First-principles data

- HfTaSe<sub>2</sub>Te<sub>2</sub>, two-dimensional (2D) nanosheet, +4% uniaxial strain along a shortest lattice vector: DFT-PBEsol lattice constant a 3.798 Å, lattice constant b 6.285 Å, mean distance to the nearest neighbour 2.673 Å, height between the outermost atoms 3.395 Å, shortest distance from Se to its first shell of neighbours 2.593 Å, longest distance from Se to its first shell of neighbours 2.644 Å
- KBiTi<sub>2</sub>O<sub>6</sub> (Fm-3m): DFT (r2SCAN) lattice constant a 7.783 Å, density 6.197 g/cm³, mean distance to the nearest neighbour 2.107 Å, shortest distance from K to its first shell of neighbours 2.752 Å, longest distance from K to its first shell of neighbours 2.752 Å [expt.: K0.5Bi0.5TiO3 (alloy, tetragonal, P4mm): density = 5.77 g/cm³ (ceramic, 298 K, X-ray density, powder XRD Rietveld)]
- HfTiO4 (Pmmn), at 15 GPa: DFT-PBE lattice constant a 3.425 Å, lattice constant b 3.455 Å, lattice constant c 10.04 Å, density 8.118 g/cm³, mean distance to the nearest neighbour 1.974 Å, shortest distance from Ti to its first shell of neighbours 1.937 Å [expt.: HfTiO4 (Pbcn) at ambient pressure: density = 7.21 g/cm³]
- Li<sub>2</sub>NbBiO<sub>6</sub> (R3), +4.5% biaxial strain in the (0001) plane: DFT-PBEsol lattice constant a 5.586 Å, lattice constant c 14.12 Å, density 5.377 g/cm³, mean distance to the nearest neighbour 2.056 Å, shortest distance from Nb to its first shell of neighbours 1.921 Å, longest distance from Nb to its first shell of neighbours 2.133 Å
- KTiO<sub>3</sub> (P4mm): DFT (r2SCAN) lattice constant a 3.661 Å, lattice constant c 5.555 Å, density 3.010 g/cm³, mean distance to the nearest neighbour 2.020 Å
- Ba<sub>6</sub>Mg<sub>14</sub>NiCu<sub>8</sub> (Fm-3m): DFT-PBE lattice constant a 14.03 Å
- WMo3S5Se3 (Cm), +2.4% biaxial strain in the (100) plane: PBE+D3(BJ) lattice constant a 25.14 Å, lattice constant b 3.275 Å, lattice constant c 5.668 Å, density 6.348 g/cm³, mean distance to the nearest neighbour 2.448 Å, shortest distance from W to its first shell of neighbours 2.411 Å
- NaLiNb<sub>2</sub>O<sub>6</sub> (R3), at 3 GPa: DFT-PBEsol lattice constant a 5.287 Å, lattice constant c 13.69 Å, density 4.686 g/cm³, mean distance to the nearest neighbour 1.949 Å, shortest distance from Nb to its first shell of neighbours 1.881 Å, longest distance from Nb to its first shell of neighbours 2.094 Å
- beta-Sn (I4<sub>1</sub>/amd), +1.5% biaxial strain in the (001) plane: DFT-PBE lattice constant a 6.021 Å, lattice constant c 3.193 Å, density 6.813 g/cm³, mean distance to the nearest neighbour 3.114 Å, shortest distance from Sn to its first shell of neighbours 3.114 Å, longest distance from Sn to its first shell of neighbours 3.193 Å [expt.: unstrained Sn (white tin, tetragonal, I41/amd): a = 5.832, c = 3.181 Å; unstrained Sn (white, tetragonal, I41/amd): density = 7.31 g/cm³ (298 K)]
- Lu<sub>3</sub>Co<sub>3</sub>Bi<sub>4</sub> (I-43d): DFT-PBE lattice constant a 9.626 Å
- FeCoPtNi (Pmm2): DFT-PBEsol lattice constant a 2.611 Å, lattice constant b 3.506 Å, lattice constant c 5.216 Å, density 12.82 g/cm³, mean distance to the nearest neighbour 2.499 Å, shortest distance from Fe to its first shell of neighbours 2.499 Å
- α-Si3N4 (P31c), -3% biaxial strain in the (0001) plane: DFT-PBE lattice constant a 7.579 Å, lattice constant c 5.762 Å, density 3.251 g/cm³, mean distance to the nearest neighbour 1.717 Å, shortest distance from N to its first shell of neighbours 1.706 Å, longest distance from N to its first shell of neighbours 1.747 Å [expt.: unstrained Si3N4 (P31c): a = 7.752, c = 5.619 Å; unstrained Si3N4 (α, P31c): density = 3.2 g/cm³ (300 K)]
- Nb2CN (P4/mmm): DFT (r2SCAN) lattice constant a 3.145 Å, lattice constant c 4.444 Å, density 8.004 g/cm³, mean distance to the nearest neighbour 2.222 Å, shortest distance from C to its first shell of neighbours 2.222 Å, longest distance from C to its first shell of neighbours 2.224 Å
- wurtzite CdS, +1% uniaxial strain along [11-20]: DFT-PBEsol lattice constant a 4.125 Å, lattice constant c 6.704 Å, density 4.821 g/cm³, mean distance to the nearest neighbour 2.526 Å, shortest distance from S to its first shell of neighbours 2.526 Å, longest distance from S to its first shell of neighbours 2.532 Å [expt.: unstrained CdS (P63mc): a = 4.137, c = 6.716 Å (300 K); unstrained CdS (wurtzite, P63mc): density = 4.84 g/cm³]
- In<sub>3</sub>GaP<sub>4</sub> (P3m1): DFT (r2SCAN) lattice constant a 4.085 Å, lattice constant c 26.96 Å, density 4.587 g/cm³, mean distance to the nearest neighbour 2.486 Å, shortest distance from P to its first shell of neighbours 2.370 Å, longest distance from P to its first shell of neighbours 2.566 Å
- Pb2ZrTiO6 (P4mm): DFT-PBEsol lattice constant a 5.634 Å, lattice constant c 4.264 Å, density 7.968 g/cm³, mean distance to the nearest neighbour 2.038 Å, shortest distance from Ti to its first shell of neighbours 1.759 Å, longest distance from Ti to its first shell of neighbours 1.964 Å